First-principles data

* Sc4GeS3 (I4/mmm, #139), (1 0 0) slab, film 7.8 angstroms in thickness: DFT (PBEsol) work function Φ 3.36 eV
* In2Ga2STe3 (R3m), neutral Ga-on-Te antisite (next to 6 Ga), 32-atom cell, from the pure elements: r2SCAN meta-GGA (remark: doubtful) E_form 0.93 eV
* LaYAgCu (P4mm, #99): SevenNet-l3i5 (machine-learned potential) atomic volume 24.2 Å³/atom
* Rb2PdH6 (Fm-3m, #225), Sr_Rb defect, 1 out of 8: DSH (remark: doubtful: the result may have an error that comes from the set-up or the analysis) calculated max. energy gap near E_F 4.801 eV
* Sc3BiSe4S2 (P2_1/m, #11): PET-OMat-S (machine-learned potential) isotropic shear modulus μ (Hill approximation) 24.45 GPa, Hill-averaged Young's modulus 63.74 GPa, highest Γ-point phonon frequency of the simulation cell 299.4 1/cm, ΔH_mix relative to Sc3BiS6 (P21/m) and Sc3BiSe6 (P21/m) 9.497 meV atom⁻¹, Poisson's ratio (Hill) 0.303, v_L (polycrystal) 4.100 km/s
* CaLa5Au6 (C2/m, #12), V_Au⁰ defect (next to 6 Au, 2 Ca and 6 La), 24-atom supercell: HSE06 hybrid DFT D(E) averaged from about 0.4 eV below to about 0.4 eV above E_F 0.673 states/eV per atom
* Y2FeAl4Ge2 (I4/mmm), neutral Y vacancy, 36-atom cell, from the pure elements: HSE06 hybrid DFT (remark: doubtful: it includes the strain energy of another functional's geometry) E_form 3.95 eV
* Ca3IrIn3Ge2 (P-62m), (10-10) surface, 6.3 Å film: r2SCAN+SOC work function Φ 3.53 eV
* MoRhCo2 (P3m1, #156), (11-20) slab, film 4.0 angstroms in thickness: HSE06 hybrid DFT (remark: doubtful: it includes the strain energy of another functional's geometry) E_surf 2.20 J/m^2
* MoNi2 (I4/mmm), (001) surface, 10.7 Å film: vdW-DF3-opt1 calculated bandgap 0.00 eV
* SrCa2Zn2 (P4/mbm, #127): r2SCAN meta-GGA unit-cell parameter a 8.189 Å, cell parameter along the c axis 4.541 Å
* 6H-PbI2, atomically thin sheet, number of layers: 3: rev-vdW-DF2 calculated E_g (direct) 2.272 eV [experimental value: PbI2 (R-3m): band gap 2.8 eV (film, 2 layers, scanning tunnelling spectroscopy)]